{"compound": "GaP", "method": "hybrid DFT (HSE06)", "theoretical E_g [eV]": 2.34, "lab value": "band gap 2.26 eV (approximate)"}
{"compound": "21R-SiC", "space_group": "R3m", "method": "DFT (LDA)", "theoretical E_g [eV]": 1.89, "lab value": "band gap 2.86 eV (21R, exciton energy gap, at 4.2 or 6 K)"}
{"compound": "SrPbCrNbO₆", "space_group": "F4̄3m, no. 216", "method": "hybrid DFT (HSE06)", "theoretical E_g [eV]": 3.21}
{"compound": "marcasite-type RuSb₂", "system": "+2% biaxial strain in the (001) plane, other dimensions held", "method": "B3LYP", "theoretical E_g [eV]": 1.09, "lab value": "unstrained RuSb2 (marcasite, Pnnm): band gap 0.29 eV (single crystal, electrical resistivity)"}
{"compound": "WSnO4", "space_group": "Pnna", "system": "-1.2% biaxial strain in the (010) plane", "method": "HSE06@PBE", "theoretical E_g [eV]": 1.82, "lab value": "unstrained WSnO4 (α, orthorhombic, Pnna): band gap 1.7 eV"}
{"compound": "2H-GaS", "method": "LDA (VWN)", "theoretical E_g [eV]": 1.33, "lab value": "band gap 2.52 eV (layered hexagonal, photoconductivity spectroscopy)"}
{"compound": "Ba₂SrZr₃O₉", "space_group": "Cmmm, no. 65", "method": "DFT (PBEsol)", "theoretical E_g [eV]": 3.15}
{"compound": "TaZr5C4Si2", "space_group": "P-3m1", "method": "DFT (LDA)", "theoretical E_g [eV]": 0.00}
{"compound": "InSe", "system": "2D form", "method": "hybrid DFT (HSE06)", "theoretical E_g [eV]": 2.24}
{"compound": "Pd₃Cu₃Ge₂", "space_group": "R3̄m, no. 166", "system": "at 4 GPa", "method": "DFT (r2SCAN)", "theoretical E_g [eV]": 0.00}
{"compound": "BaSrTi2O6", "space_group": "P4/mmm", "system": "at 3 GPa", "method": "DFT (PBE)", "theoretical E_g [eV]": 1.78, "lab value": "Ba0.5Sr0.5TiO3 (alloy, Pm-3m): optical gap 3.2 eV (film, spin-coated at 8000 rpm on Si, annealed at 850 C, Tauc plot from reflectance)"}
{"compound": "hexagonal BN", "method": "GW (G0W0 from PBE)", "theoretical E_g [eV]": 5.16, "lab value": "band gap 6.0 eV (hexagonal, direct)"}
{"compound": "ZrPtS2Se2", "system": "sheet, +4.5% uniaxial strain along a shortest lattice vector, other dimensions held", "method": "DFT (r2SCAN)", "theoretical E_g [eV]": 0.86}
{"compound": "In3GaN2As2", "space_group": "P-4m2", "method": "PBE+D3", "theoretical E_g [eV]": 0.00}
{"compound": "PdPb₂", "space_group": "I4/mcm, no. 140", "system": "+3% uniaxial strain along [001]", "method": "DFT (r2SCAN)", "theoretical E_g [eV]": 0.00, "lab value": "unstrained PdPb2 (I4/mcm): band gap 0 eV (a metal, no gap)"}
{"compound": "MnNiAs₂", "space_group": "P3̄m1, no. 164", "system": "-2.4% biaxial strain in the (0001) plane", "method": "DFT (PBE)", "remark": "not the ground state", "theoretical E_g [eV]": 0.00}
{"compound": "GaAlN2", "space_group": "P3m1", "method": "GLLB-SC", "theoretical E_g [eV]": 4.78}
{"compound": "Sb₄S₃Te₃", "system": "2D form", "method": "LAK", "theoretical E_g [eV]": 1.12}
{"compound": "ZrHfO₄", "space_group": "P4̄m2, no. 115", "system": "-1% biaxial strain in the (001) plane", "method": "AM05", "theoretical E_g [eV]": 4.32}
{"compound": "Cd₅Se₄Te", "space_group": "I4̄m2, no. 119", "system": "on the lattice of Hg5Se4Te", "method": "DFT (LDA)", "theoretical E_g [eV]": 0.41, "lab value": "CdSe0.8Te0.2 (alloy, P63mc): band gap 1.56 eV (film, optical absorption)"}
{"compound": "LiAgC₁₂", "space_group": "P6/mmm, no. 191", "system": "on the lattice of LiZnC12", "method": "DFT (PBE)", "theoretical E_g [eV]": 0.00}
{"compound": "HfSiO₄", "space_group": "Fmmm, no. 69", "system": "-2.4% uniaxial strain along [010]", "method": "HSE06@PBE", "theoretical E_g [eV]": 5.93, "lab value": "unstrained HfSiO4 (amorphous): band gap 6.0 eV"}
{"compound": "pyrochlore La₂Zr₂O₇", "system": "-3% uniaxial strain along [110], other dimensions held", "method": "HSE06@PBE", "theoretical E_g [eV]": 5.59}
{"compound": "SnSSe", "space_group": "P3m1, no. 156", "system": "+2.4% biaxial strain in the (0001) plane", "method": "PBE0@PBE", "theoretical E_g [eV]": 1.92, "lab value": "SnSSe (alloy, P-3m1): band gap 1.59 eV (nanostructure, diffuse reflectance)"}